Computed values

crystal & symmetry & system & theory & result & experiment \\
\hline
cubic BaZrO3 & Pm-3m & - & PBE & G_VRH 94.40 GPa; E_Hill 233.8 GPa; second-order elastic constant C11 289.8 GPa; second-order elastic constant C12 78.30 GPa; second-order elastic constant C44 87.50 GPa & shear modulus = 103 GPa (cubic perovskite), Young's modulus = 243 GPa \\
ZrBr2 & - & atomically thin sheet, same cell size and shape as ZrI2 & r2SCAN & mean NN distance 2.782 Å; geometric thickness (center to center of the outermost atoms) 3.936 Å; average distance from the Br site to its 3 nearest neighbors 2.857 Å & - \\
WTe2 & - & atomically thin sheet, under an in-plane biaxial strain of +1.6% & PBE & EA 3.84 eV & - \\
tetragonal ZrOS & - & under biaxial strain of +2% in the (001) plane, other dimensions fixed & HSE06 & calculated E_g^dir 1.794 eV & - \\